When GaLaO5Sr2 (Pna21, no. 33) is calculated with DFT-HSE06, the calculated band gap is 5.34 eV. We ran a Pourbaix diagram (r2SCAN, with tabulated energies of ions and oxides) on Fe2O6W (Pbcn, no. 60) (pH: 7) and found that its driving force to decompose in water at pH 7 and 1.23 V is 0.05 eV per atom, its share of its atoms other than O and H that dissolve or leave as gas at pH 7 and 1.23 V is 33 % and its volume of the solids with oxygen that it turns into at pH 7 and 1.23 V, over its own is 0.5.